crystal & space group & system & functional & remark & result & measured \\
\hline
NbTa2Mo3 & Cmm2 & - & r2SCAN+SOC & - & atomic volume 17 A^3/atom & - \\
AuZnGe & F-43m & - & r2SCAN meta-GGA & - & calculated band gap E$_g$ 0.0 eV & - \\
InAl3P2Sb2 & R3m & - & DFT (PBEsol) & without LO-TO splitting & highest phonon wavenumber at q = 0 (without LO–TO splitting) 424 cm-1 & - \\
CuAl & Pmmm & lattice parameters set to PtAl values & r2SCAN meta-GGA & doubtful & average band velocity magnitude at E$_F$ 8.703 10⁵ m/s & - \\
chalcopyrite MgSiAs$_2$ & - & (001) biaxial strain, ε = +1.5% & HSE06 hybrid DFT & - & a 6.009 Å; lattice parameter c 10.46 Å; density ρ 3.557 g cm⁻³; avg. NN distance r$_{NN}$ 2.432 Å; minimum first-shell distance around Mg 2.641 Å; distance from magnesium to the furthest atom in its first coordination sphere 2.641 Å & unstrained MgSiAs2 (I-42d): a = 5.908, c = 10.6 Å \\
C15 TaV2 & Fd-3m & -2% uniaxial strain along [110] & r2SCAN meta-GGA & - & atomic volume 15 A^3/atom & unstrained TaV2 (Fd-3m): volume 15.29 Å³/atom (diffraction) \\
Pd$_3$In & P6$_3$/mmc & - & r2SCAN meta-GGA & - & a 5.691 Å; lattice parameter c 4.566 Å; density ρ 11.26 g cm⁻³; avg. NN distance r$_{NN}$ 2.810 Å & - \\
Cd2Be4S3Se3 & P3m1 & - & DFT (PBEsol) & without LO-TO splitting & highest phonon wavenumber at q = 0 (without LO–TO splitting) 633 cm-1 & - \\
Cu$_3$Rh$_2$Pt & P3m1 & lattice parameters set to Ru$_3$Rh$_2$Pt values & r2SCAN meta-GGA & - & magnetization M 0.2 Bohr magnetons per atom & - \\
K2HfCl2I4 & C2/m & +1.2% uniaxial strain along [001] & r2SCAN meta-GGA & - & a 12.98 Å; lattice constant b 8.189 Å; lattice parameter c 8.228 Å; density ρ 4.065 g cm⁻³; avg. NN distance r$_{NN}$ 2.811 Å; minimum first-shell distance around Cl 2.424 Å & - \\
CuAgGa$_2$S$_2$Se$_2$ & P1 & - & MACE-MPA-0 (machine-learned potential) & - & Hill-averaged shear modulus G$_H$ 21.70 GPa; E$_{VRH}$ 57.85 GPa; ν$_H$ 0.333; longitudinal sound velocity v$_l$ (polycrystalline) 4.185 km s⁻¹; speed of sound (shear waves, polycrystal) 2.096 km s⁻¹; Debye temperature from elastic constants 248.3 K & - \\
ordered Si$_{0.5}$Ge$_{0.5}$O$_2$ & Cc & (001) biaxial strain, ε = +1.6% & r2SCAN+D3(BJ) & - & calculated lowest direct bandgap 5.368 eV & - \\
MoTi$_2$Al & Fm$\bar{3}$m & - & PET-OMat-S (machine-learned potential) & - & atomic volume 16 A^3/atom & - \\
Sc$_2$BN$_3$ & C2/m & - & r2SCAN meta-GGA & - & ⟨d$_{NN}$⟩ (B site, 6-fold coordination) 2.068 Å & - \\
Ta2V3W & R-3m & - & r2SCAN meta-GGA & - & density of states within about 0.2 eV of the Fermi energy 0.500 states/eV per atom; direction-averaged Drude plasma frequency 3.334 eV; ω$_p$ (basal plane) 3.068 eV; Drude ħω_p (c-axis component) 3.811 eV; ρ × λ (directional average) 23.30 10⁻¹⁶ Ω m²; product of resistivity and electron mean free path in the ab plane 25.46 10⁻¹⁶ Ω m² & - \\
PbSn & R$\bar{3}$m & uniaxial strain ∥ [1$\bar{1}$00]: -3% & HSE06 hybrid DFT & - & atomic volume 38 A^3/atom & - \\
BaAg$_2$Si$_2$ & I4/mmm & lattice parameters set to BaAg$_2$Ge$_2$ values & HSE06 hybrid DFT & - & density of states within about 0.2 eV of the Fermi energy 0.320 states/eV per atom & - \\
ordered Ga$_{0.25}$Al$_{0.75}$P$_{0.5}$As$_{0.5}$ & Amm2 & pressure: 6 GPa & HSE06 hybrid DFT & - & calculated lowest direct bandgap 2.052 eV & - \\
Rb$_2$PbZn$_2$S$_4$ & C2/m & - & DFT (PBEsol) & - & atomic volume 25 A^3/atom & - \\
alpha-LaS$_2$ & P2$_1$/c & - & DFT (PBEsol) & - & atomic volume 22 A^3/atom & LaS2 (Pnma): volume 22.93 Å³/atom (diffraction) \\
TiTaMnIr & F$\bar{4}$3m & - & rMS-RPBEl & - & magnetization M 0.0 Bohr magnetons per atom & - \\
MgTiGa$_6$ & P4/mmm & - & r2SCAN meta-GGA & - & ρ$_{ab}$ (phonon-limited, 300 K) 22.79 μΩ·cm; ρ$_{ph}$(300 K) along c 18.45 μΩ·cm; λ$_e$-ph 0.644; electron mean free path at 300 K 5.792 nm & - \\
Au$_2$Al & Cmc2$_1$ & - & HSE06 hybrid DFT & doubtful: it relaxed to a cell whose proportions differ from the given one's by over 8% & density of states within about 0.2 eV of the Fermi energy 0.245 states/eV per atom & - \\
TiSiC$_2$ & Pmc2$_1$ & - & RPA@r2SCAN & - & enthalpy of formation -0.2 eV per atom & - \\
ordered Ga$_{0.75}$Al$_{0.25}$P$_{0.5}$As$_{0.5}$ & P3m1 & - & r2SCAN meta-GGA & - & calculated lowest direct bandgap 1.453 eV & - \\
HfNi$_4$Ga & Cmmm & - & DFT-LDA & - & atomic volume 12 A^3/atom & - \\
Y2Ag & I4/mcm & - & DFT (PBEsol) & without LO-TO splitting & highest phonon wavenumber at q = 0 (without LO–TO splitting) 138 cm-1 & - \\
BaRh$_2$Cd & R$\bar{3}$m & - & WC & - & density of states within about 0.2 eV of the Fermi energy 0.679 states/eV per atom & - \\
H$_2$GaBr$_5$ & P1 & - & PET-OMat-S+D3(BJ) (machine-learned potential) & - & lowest zone-center optical phonon frequency (negative if imaginary) 37.76 cm-1 & - \\
BaAuCdGe$_2$ & I$\bar{4}$m2 & - & r2SCAN meta-GGA & - & electrical resistivity at 300 K 28 μΩ·cm & - \\
Zr$_3$IrCoNiAl$_3$ & P$\bar{6}$ & - & PET-OMat-S (machine-learned potential) & - & bulk elastic modulus 142 GPa & - \\
LiPbAs & P4/nmm & - & PET-OMAD-S+D3(BJ) (machine-learned potential) & without LO-TO splitting & highest phonon wavenumber at q = 0 (without LO–TO splitting) 345 cm-1 & - \\